When FeSb (Cmcm, no. 63) (-0.5% isotropic strain within the (001) plane) is calculated with PET-OMat-S (machine-learned potential), the average volume per atom is 17 A^3/atom.

When orthorhombic Hf2ScNaO6 (Pmm2) (keeping the NaLuHf2O6 lattice) is calculated with DFT-PBE (remark: doubtful), the hole effective mass (harmonic mean over directions) is 1.774 m0.

When 3R-MoSe<sub>2</sub> (R3m, no. 160) is calculated with r2SCAN+rVV10, the average volume per atom is 21 A^3/atom.

When Ta<sub>5</sub>W<sub>2</sub>C<sub>7</sub> (R-3m, no. 166) is calculated with PET-OMat-S (machine-learned potential), the lowest optical-branch frequency at the BZ center (negative for an imaginary mode) is 47.45 cm⁻¹.

When CuCrV<sub>2</sub>O<sub>6</sub> (C2, no. 5) is calculated with PBE+U, the formation energy is -2.1 eV per atom.

We ran r2SCANh on MgCo2O4 (Pmmn) and found that its theoretical minimum direct band gap is 2.903 eV.

We ran PET-OMat-S (machine-learned potential) on Sn<sub>3</sub>Si<sub>5</sub> (P-43m, no. 215) and found that its estimated Vickers hardness (empirical correlation) is 5.728 GPa, its aggregate compressional wave velocity V<sub>P</sub> is 5.275 km/s, its speed of sound (shear waves, polycrystal) is 3.081 km/s and its Debye temperature from elastic constants is 344.3 K.

We ran LDA+U on an ultrathin sheet of MnCl<sub>2</sub> and found that its lowest optical-branch frequency at the BZ center (negative for an imaginary mode) is 148.6 cm⁻¹.

We ran MACE-MPA-0 (machine-learned potential) on PtAgCuAl (Pmmm, no. 47) (-1% uniaxial deformation along [010]) and found that its strain energy per atom is 0.368 meV per atom and its uniaxial stress σ (positive in tension) is -0.785 GPa.

We ran MACE-MPA-0 (machine-learned potential) on SrTaO<sub>3</sub> (Pm-3m, no. 221) (in the BaTaO<sub>3</sub> lattice) and found that its aggregate compressional wave velocity V<sub>P</sub> is 5.383 km/s, its speed of sound (shear waves, polycrystal) is 2.804 km/s and its Debye temperature from elastic constants is 386.4 K.

We ran revPBE on CdHgSSe (R3m) (-2% biaxial strain in the (0001) plane) and found that its average volume per atom is 28 A^3/atom.

In the lab, unstrained GaP0.5As0.5 (alloy, F-43m) shows a band gap of 2.05 eV. When CuAu-ordered Ga<sub>2</sub>AsP (-1.5% isotropic strain within the (001) plane) is calculated with r2SCAN+D3(BJ), the theoretical band-gap energy is 1.4 eV.

Experiment gives unstrained TiCo (Pm-3m) a bulk modulus of 154 GPa. We ran DFT-PBEsol on TiCo (Pm-3m, no. 221) (in the TiOs lattice) and found that its incompressibility is 103 GPa.

When FeCoPtNi (Pmmm, no. 47) (+2.4% isotropic strain within the (010) plane) is calculated with DFT-r2SCAN, the DOS within ~0.2 eV of E<sub>F</sub> is 0.504 states/eV per atom, the ⟨v<sub>F</sub>⟩ is 4.634 10⁵ m/s, the near-E<sub>F</sub> spin polarization is -44.49 % and the maximum site-projected spin moment is 3.189 μB.

We ran MS2 on HgZn<sub>5</sub>Te<sub>6</sub> (Cm, no. 8) (-3% isotropic strain within the (100) plane) and found that its theoretical band-gap energy is 1.0 eV.

When InN (F-43m) is measured, the band gap is 0.61 eV (zincblende, direct). We ran DFT-HSE06 on InN (F-43m, no. 216) and found that its theoretical band-gap energy is 0.5 eV.

We ran DFT-PBE on Ga<sub>2</sub>AlAs<sub>3</sub> (P3m1, no. 156) (under biaxial strain of -2.4% in the (10-10) plane, other dimensions fixed) and found that its lowest optical-branch frequency at the BZ center (negative for an imaginary mode) is 51.51 cm⁻¹.

When MnFeTi2O6 (R3) (at 4.5 GPa) is calculated with SevenNet-l3i5 (machine-learned potential), the average volume per atom is 11 A^3/atom.

We ran DFT-r2SCAN on cubic perovskite BaTiO<sub>3</sub> ([001]–[110] shear strain: +5.4%) and found that its hole effective mass (harmonic mean over directions) is 0.602 m0, its strain energy per atom is 15.36 meV per atom and its shear stress τ is 7.136 GPa.

We ran DFT-PBEsol on zinc-blende GaBi (+0.5% uniaxial deformation along [110]) and found that its average volume per atom is 32 A^3/atom.

When an ultrathin sheet of WSeTe is calculated with DFT-PBEsol, the average nearest-neighbor distance is 2.591 Å, the z<sub>max</sub> − z<sub>min</sub> of the atomic positions is 3.488 Å, the lattice constant a is 3.378 Å and the avg. NN distance at the W site (6 neighbors) is 2.618 Å.

When γ-HMnO<sub>2</sub> is calculated with DFT-PBEsol, the hole effective mass (harmonic mean over directions) is 1.684 m0 and the maximum site-projected spin moment is 3.455 μB.

Measurements on CsBe2BO3F2 (R32) find an optical gap of 8.23 eV (UV absorption edge). We ran DFT-r2SCAN on CsBe<sub>2</sub>BO<sub>3</sub>F<sub>2</sub> (R32, no. 155) and found that its theoretical band-gap energy is 6.7 eV.

We ran LAK on Li<sub>5</sub>TaSe<sub>5</sub> (C2/m, no. 12) and found that its formation energy is -1.1 eV per atom.

When MgZn<sub>3</sub>S<sub>2</sub>Se<sub>2</sub> (P3m1, no. 156) (at 2 GPa) is calculated with PET-OMat-S (machine-learned potential), the average volume per atom is 22 A^3/atom.

We ran PET-OMAD-S+D3(BJ) (machine-learned potential) on soda niter (NaNO<sub>3</sub>) ([0001]–[11-20] shear strain: +1.5%) and found that its strain energy per atom is 0.145 meV per atom and its shear stress τ is 0.266 GPa.

We ran DFT-PBEsol on MgCd3O4 (P3m1) and found that its average volume per atom is 15 A^3/atom.

When Li<sub>4</sub>PH (I4<sub>1</sub>/a, no. 88) is calculated with DFT-PBE, the formation energy is -0.5 eV per atom.

Experiment gives ErAs (Fm-3m) a volume of 23.54 Å³/atom (diffraction). When ErAs (Fm-3m) is calculated with MACE-MPA-0 (machine-learned potential), the average volume per atom is 24 A^3/atom.

When an ultrathin sheet of Sb<sub>2</sub>Se<sub>2</sub>Te is calculated with DFT (LDA), the lattice constant a is 4.051 Å, the average nearest-neighbor distance is 2.878 Å, the z<sub>max</sub> − z<sub>min</sub> of the atomic positions is 6.901 Å, the minimum first-shell distance around Sb is 2.777 Å and the maximum first-shell bond length around antimony is 2.963 Å.

We ran SevenNet-l3i5 (machine-learned potential) on Zr2Ta3NbN6 (P-6m2) and found that its Voigt–Reuss–Hill shear modulus is 146.1 GPa, its VRH Young's modulus is 375.7 GPa, its elastic stiffness c11 is 478.7 GPa, its elastic stiffness c12 is 192.2 GPa, its elastic stiffness c13 is 195.2 GPa and its elastic stiffness c33 is 506.6 GPa.

We ran rigid-ion Morse (force field) on ScAlO<sub>3</sub> (R32, no. 155) (R3 ordering, 43% unlike pairs) and found that its energy relative to the R3c ordering is 30.29 meV per atom.